r²SCAN run on LuGaSn2 [P4/nmm] finished: density of states within about 0.2 eV of the Fermi energy = 0.362 states/eV per atom
r2SCAN+rVV10 run on PdSiS2Se [C2/m] finished: V/N = 22 Å³/atom
PBEsol+SOC run on SnMn2F6 [P-31m, No. 162] finished: maximum local spin moment = 4.545 μ_B, maximum absolute m_orb over all atomic sites = 0.002 μ_B
GGA-PBEsol run on Pd3Cu3Sn2 [Pmmm, No. 47], on the lattice of Ni3Cu3Sn2 finished: K_0 = 290 GPa
HSE06+D3(BJ) run on C23H12F3NO6S4 [P-1, No. 2] (remark: doubtful: it includes the strain energy of another functional's geometry) finished: formation energy = -0.3 eV atom⁻¹
r²SCAN run on Rb2SiH5F [I4mm, No. 107] finished: hole effective mass m_h* harmonically averaged over directions = 1.568 m0, arithmetic mean of the Voigt and Reuss shear moduli = 10.13 GPa, E_VRH = 25.93 GPa, elastic stiffness c11 = 36.95 GPa, elastic stiffness c12 = 12.89 GPa
HSE run on K5AgO2Se [P4/mmm, No. 123], +1% uniaxial strain along [001] finished: calculated bandgap = 2.8 eV
r2SCAN+D3(BJ) run on delta-VPO5, +2% uniaxial strain along [001], other dimensions held finished: hole effective mass m_h* harmonically averaged over directions = 4.381 m0
r²SCAN run on Cd4STe3 [P3m1, No. 156] finished: formation energy = -0.6 eV atom⁻¹
rMS-RPBEl run on CaAu5Si2 [Immm, No. 71] (remark: doubtful: it includes the strain energy of another functional's geometry) finished: formation energy = -0.4 eV atom⁻¹
r²SCAN run on HfAl2F8 [C2/m, No. 12], -2% biaxial strain in the (010) plane finished: calculated smallest direct gap = 2.913 eV
HSE run on Ba6Mo2N6O [R-3, No. 148] finished: calculated smallest direct gap = 1.610 eV, hole effective mass m_h* harmonically averaged over directions = 0.954 m0
GGA-PBEsol run on CdAl4Sb4Se [R3m, No. 160], +2.4% uniaxial strain along [11-20], other dimensions held finished: calculated bandgap = 0.6 eV
PET-OMat-S (machine-learned potential) run on MnRh5Ni2 [I4/mmm] finished: V/N = 13 Å³/atom
rev-vdW-DF2 run on SnSe2 [R-3m, No. 166] finished: effective mass of electrons = 0.32 m0 [observed: SnSe2 (P-3m1): electron mass = 0.4 m_e (single crystal, effective mass, n-type, uncertainty 0.2)]
HSE run on MnNi3Se2S2 [Cmm2, No. 35] finished: calculated bandgap = 0.0 eV
PET-MAD-S 1.6 (machine-learned potential) run on PbCdS2 [P3m1] finished: V/N = 30 Å³/atom
r²SCAN run on VMoNi8 [P4/m, No. 83], +1.6% uniaxial strain along [100], other dimensions held finished: density of states within about 0.2 eV of the Fermi energy = 1.127 states/eV per atom, energy relative to the unstrained structure = 2.913 meV/atom, tension-positive uniaxial stress = 5.191 GPa
PET-OMAD-S (machine-learned potential) run on Zr2PdAuGa2 [P-3m1], P-3m1 order with 25% unlike pairs finished: V/N = 17 Å³/atom
DFT-LDA run on A15 V3Au [Pm-3n, No. 223] finished: density of states within about 0.2 eV of the Fermi energy = 1.760 states/eV per atom
MS1 run on FeAs [I4_1md, No. 109] finished: density of states within about 0.2 eV of the Fermi energy = 0.407 states/eV per atom, ⟨v_F⟩ = 4.467 10⁵ m/s, spin polarization around the Fermi energy = 0.49 %, maximum local spin moment = 1.664 μ_B [observed: FeAs (MnP type, Pnma): ordered moment = 0.5 μB (for Fe, double helix magnetic order)]
GGA-PBEsol run on RaSrCaFeSe6 [F-43m, No. 216] finished: density of states within about 0.2 eV of the Fermi energy = 0.801 states/eV per atom, spin polarization around the Fermi energy = -40.41 %, maximum local spin moment = 1.897 μ_B
WC run on SrCaMg4O6 [C2/m], +1% biaxial strain in the (001) plane finished: calculated smallest direct gap = 3.212 eV
HSE run on InS [Pnnm], +3.38% shear strain between [010] and [100] finished: calculated smallest direct gap = 2.440 eV, median ħω of optical transitions = 5.054 eV [observed: unstrained InS (Pnnm): smallest direct gap = 2.45 eV (single crystal, 290 K, electroreflectance)]